Simulation summary

r²SCAN+D3 predicts that chalcopyrite CuInS2 (I-42d) has an enthalpy of formation of -0.63 eV per atom. In experiments on it, the formation enthalpy is -221.7 kJ/mol. hybrid DFT (HSE06) gives siderite (ferrous carbonate) an enthalpy of formation of -1.56 eV per atom. Experiment gives it a formation enthalpy of -747.68 kJ/mol (siderite, 298 K). BEEF-vdW gives orthorhombic Cs2ZnSn3Se8 (P2_12_12_1) an enthalpy of formation of -0.71 eV per atom. DFT (PBEsol) gives β-iron monoboride (Pnma) an enthalpy of formation of -0.44 eV per atom. Experimentally, it has a formation enthalpy of -17 kcal/mol (298 K). DFT (LDA) gives orthorhombic perovskite thulium orthoferrite an enthalpy of formation of -2.81 eV per atom. DFT (PBEsol) gives Fe7C3 (Pnma) an enthalpy of formation of -0.02 eV per atom. BEEF-vdW, with its ensemble's spread predicts that monoclinic gallium(III) chloride (GaCl3) (C2/m) has an enthalpy of formation of -1.25 eV per atom. In experiments on it, the formation enthalpy is -525 kJ/mol (298 K, thermochemical tables). DFT (r2SCAN) gives orthorhombic ZnSiN2 (Pna21) an enthalpy of formation of -0.96 eV per atom. DFT (PBE) gives cubic SrF2 (Fm-3m) an enthalpy of formation of -3.93 eV per atom. Experimentally, it has a formation enthalpy of -1217.1 kJ/mol (298 K). vdW-DF2 gives Ba2YInSe5 (Cmc21) an enthalpy of formation of -1.73 eV per atom. optB88-vdW predicts that orthorhombic Cs2CdGe3Se8 (P2_12_12_1) has an enthalpy of formation of -0.65 eV per atom. DFT (PBEsol) predicts that orthorhombic Er-211 (BaEr2CuO5) (Pnma) has an enthalpy of formation of -2.83 eV per atom. revPBE+D3 gives orthorhombic Sr4V2O4(Se2O5)(SeO3)4 (Fdd2) an enthalpy of formation of -1.74 eV per atom. vdW-DF3-opt2 predicts that alpha-CdSO4 (Pmn21) has an enthalpy of formation of -1.46 eV per atom. Experiment gives CdSO4 (Pmn21) a formation enthalpy of -926.17 kJ/mol, or -1.5999 eV/atom (298 K). DFT (r2SCAN) predicts that rock-salt BaO (Fm-3m) has an enthalpy of formation of -2.77 eV per atom. When it is measured, the formation enthalpy is -553.5 kJ/mol. HSEsol gives Ba4B11O20F (Cmc21) an enthalpy of formation of -2.89 eV per atom. r²SCAN0 predicts that chalcopyrite-type ZGP has an enthalpy of formation of -0.32 eV per atom. Measurements on ZnGeP2 (I-42d) find a formation enthalpy of -96.7 kJ/mol. DFT (PBEsol) gives tetragonal lead tetroxide (Pb3O4) (P4_2/mbc) an enthalpy of formation of -1.05 eV per atom. Experimentally, it has a formation enthalpy of -718.4 kJ/mol (298.15 K). HSEsol gives tetragonal Heusler Rh2FeSn an enthalpy of formation of -0.64 eV per atom. RPA predicts that C15 NbCr2 (structure from r2SCAN relaxation) has an enthalpy of formation of -0.07 eV per atom. In the lab, NbCr2 (Fd-3m) shows a formation enthalpy of -5 kcal/mol (298 K). SCAN predicts that α-germanium monoselenide has an enthalpy of formation of -0.18 eV per atom. In experiments on it, the formation enthalpy is -50.3 kJ/mol (298.15 K). BLYP gives hexagonal SmPd2Al3 (P6/mmm) an enthalpy of formation of -0.86 eV per atom. r²SCAN+rVV10 gives monoclinic RbBiGeS4 (P2_1/c) an enthalpy of formation of -0.77 eV per atom. r²SCANh predicts that antifluorite Be2B (Fm-3m) has an enthalpy of formation of 0.08 eV per atom. In the lab, it shows a formation enthalpy of -16.7 kcal/mol (298 K).